Computed values

monoclinic Ba<sub>2</sub>RbP<sub>5</sub>O<sub>15</sub> (Pc, No. 7); hybrid DFT (HSE06); heat of formation: -2.59 eV atom⁻¹
InVO4 (Cmcm); revPBE+D3; computed E<sub>g</sub>^dir: 3.04 eV
perovskite potassium trifluoromagnesate (Pm-3m, No. 221); B3LYP; B<sub>0</sub>: 72 GPa; vs measured: bulk modulus 75 GPa (cubic perovskite, adiabatic)
ZrSiS (P4/nmm); optB86b-vdW (remark: without LO-TO splitting); maximum zone-center phonon frequency (no LO-TO splitting): 345 cm⁻¹; vs measured: highest zone-centre phonon 347 cm⁻¹ (tetragonal PbFCl-type, single crystal, 300 K, Raman spectroscopy)
rhombohedral VCl<sub>3</sub> (vanadium trichloride) (R-3, No. 148); r2SCAN+D3; heat of formation: -1.66 eV atom⁻¹; vs measured: formation enthalpy -573 kJ/mol (298 K)
cubic CoSe2 (Pa-3); BLYP; heat of formation: -0.16 eV atom⁻¹; vs measured: formation enthalpy -105.5 kJ/mol, or -0.3645 eV/atom (298.15 K, selected mean of calorimetric and electrochemical cell values)
NaSi3BO8 (P-1); r2SCAN+rVV10; cell length a: 6.797 Å; unit cell dimension b: 7.152 Å; c-axis length: 7.411 Å; α: 115.71 degrees; β: 100.58 degrees; interaxial angle gamma: 106.96 degrees; vs measured: a = 7.839, b = 12.373, c = 6.807 Å (triclinic feldspar, B ordered in T1o, single crystal, 300 K, C-1 setting, single-crystal X-ray diffraction, on the paper's own axes)
orthorhombic CsSCN (caesium thiocyanate) (Pnma, No. 62); DFT-PBEsol; heat of formation: -0.44 eV atom⁻¹; vs measured: formation enthalpy -50 kcal/mol (298 K, thiocyanate)
orthorhombic IrGe (Pnma, No. 62); SCAN; heat of formation: -0.41 eV atom⁻¹; vs measured: formation enthalpy -66.2 kJ/mol (by direct synthesis calorimetry)
caesium silver bismuth chloride double perovskite; SCAN; cell length a: 10.775 Å; vs measured: a = 10.777 Å (double perovskite)
monoclinic Rb<sub>2</sub>CO<sub>3</sub> (dirubidium carbonate) (P2<sub>1</sub>/c, No. 14); hybrid DFT (HSE06); computed E<sub>g</sub>^dir: 4.96 eV
monoclinic Mn<sub>3</sub>Sm<sub>2</sub>Sb<sub>4</sub>S<sub>12</sub> (C2/m, No. 12); HSEsol; heat of formation: -1.05 eV atom⁻¹
perovskite KCoF3 (Pm-3m); PBEsol, harmonic, on the crystal relaxed again in that (remark: without LO-TO splitting); maximum zone-center phonon frequency (no LO-TO splitting): 424 cm⁻¹; vs measured: highest zone-centre phonon 422.9 cm⁻¹ (infrared reflectivity fit)
beta-FeSe (P4/nmm); BEEF-vdW; compressional wave velocity v<sub>p</sub>: 2.47 km s⁻¹; shear sound velocity: 1.55 km s⁻¹; θ<sub>Debye</sub>: 149 K; vs measured: Debye temperature 210 K (calorimetric, specific heat)
tetragonal CsO2 (I4/mmm); DFT (r2SCAN); mean atomic volume: 24.1 Å³/atom; vs measured: volume 24.55 Å³/atom (diffraction)
alpha-ThSi2-type lanthanum disilicide; hybrid DFT (HSE06); heat of formation: -0.70 eV atom⁻¹; vs measured: formation enthalpy -44.4 kcal/mol (298 K)
rock-salt LaTe (Fm-3m); DFT-PBEsol; C33: 162 GPa; C44: 8.0 GPa; C66: 8.0 GPa
EuIr2Si2 (I4/mmm); revPBE; cell length a: 4.133 Å; c-axis length: 10.251 Å; vs measured: a = 4.084, c = 10.111 Å (300 K, synchrotron powder diffraction)
orthorhombic HgCs<sub>2</sub>Se<sub>2</sub> (Pbam, No. 55); r2SCANh; heat of formation: -1.08 eV atom⁻¹
hexagonal Al<sub>3</sub>Ni<sub>2</sub>Ce (P6/mmm, No. 191); vdW-DF3-opt2; mean atomic volume: 16.1 Å³/atom
rhombohedral Fe<sub>3</sub>Y (R-3m, No. 166); rev-vdW-DF2; cell length a: 5.032 Å; c-axis length: 24.019 Å; vs measured: a = 5.133, c = 24.6 Å (PuNi3 type)
monoclinic Ba<sub>2</sub>TiO<sub>4</sub> (dibarium titanate) (P2<sub>1</sub>/c, No. 14); PBE0; cell length a: 6.161 Å; unit cell dimension b: 7.672 Å; c-axis length: 11.864 Å; β: 117.40 degrees
CsIO3 (R3m); vdW-DF3-opt2; mean atomic volume: 19.7 Å³/atom; vs measured: volume 20.37 Å³/atom (296 K, diffraction)
monoclinic MnCuO<sub>2</sub> (C2/m, No. 12); BLYP; μ<sub>spin</sub>(Mn): 3.12 Bohr magnetons; vs measured: ordered moment 3.03 μB (for Mn, roughly, at 4 K, by neutron diffraction, on a powder)